First-principles data

| Crystal | Symmetry | Case | Method | Remark | Result | experimental value |
|---|---|---|---|---|---|---|
| Ge3Bi2SeTe5 | R3m, #160 | - | rVV10 | - | density of states within about 0.4 eV of the Fermi level 0.275 states/eV per atom; shear modulus (Hill average) 18.14 GPa; Young's modulus (Hill average) 45.86 GPa; elastic constant C11 63.87 GPa; elastic constant C12 22.19 GPa; elastic constant C13 21.91 GPa | - |
| TaGa2 | P4/mmm, #123 | - | sX-LDA | - | density of states within about 0.4 eV of the Fermi level 0.447 states/eV per atom | - |
| MgRuGa | Pmmm, #47 | +1.6% biaxial strain parallel to (100) | r²SCAN | - | lowest optical phonon at the zone centre (negative if imaginary) 142.7 cm⁻¹ | - |
| CrCo2Al | Fm-3m, #225 | +1% biaxial strain parallel to (001) | optB88-vdW | - | density of states within about 0.2 eV of the Fermi level 1.034 states/eV per atom; mean Fermi velocity 1.187 10⁵ m/s; spin polarisation near the Fermi level 99.13 %; largest spin moment on one atom 1.542 μB; energy relative to the unstrained cell 1.496 meV/atom; mean in-plane stress, positive in tension 2.004 GPa | - |
| HfPdCuGe2 | I-4m2, #119 | - | HSE | without LO-TO splitting | top optical phonon 327 cm⁻¹ | - |
| Li2Ba2ZrS5 | C2/m | - | BEEF-vdW | - | calculated band gap 1.16 eV | - |
| W5Mo4 | I4/mmm | at 2.5 GPa | HSE | - | density of states within about 0.2 eV of the Fermi level 0.365 states/eV per atom | - |
| zincblende SnGe | - | -2.25% biaxial strain parallel to (110) | r²SCAN | - | density 5.706 g/cm³; mean distance to the nearest neighbour 2.614 Å; shortest distance from Ge to its first shell of neighbours 2.614 Å; longest distance from Ge to its first shell of neighbours 2.638 Å; strain normal to the (110) plane 1.331 % | - |
| HgCdC4N4S4 | I-4 | +3% uniaxial strain along [100] | HSE | - | calculated smallest direct gap 3.701 eV | unstrained HgCdC4N4S4 (I-4): band gap = 3.27 eV |
| LaSe2 | C2/m, #12 | - | r²SCAN | - | static permittivity 18.0 | - |
| Cd2Au3Si | R-3m, #166 | lattice parameters set to Cd2Ni3Si values | GGA-PBEsol | - | density of states within about 0.2 eV of the Fermi level 0.173 states/eV per atom | - |
| Nb2Co3NiSi4 | C222, #21 | - | r²SCAN | - | density of states within about 0.4 eV of the Fermi level 0.512 states/eV per atom; spin polarisation near the Fermi level 5.90 %; shear modulus (Hill average) 111.7 GPa; Young's modulus (Hill average) 285.7 GPa; highest zone-centre vibration of the computed cell 552.4 cm⁻¹; largest spin moment on one atom 0.332 μB | - |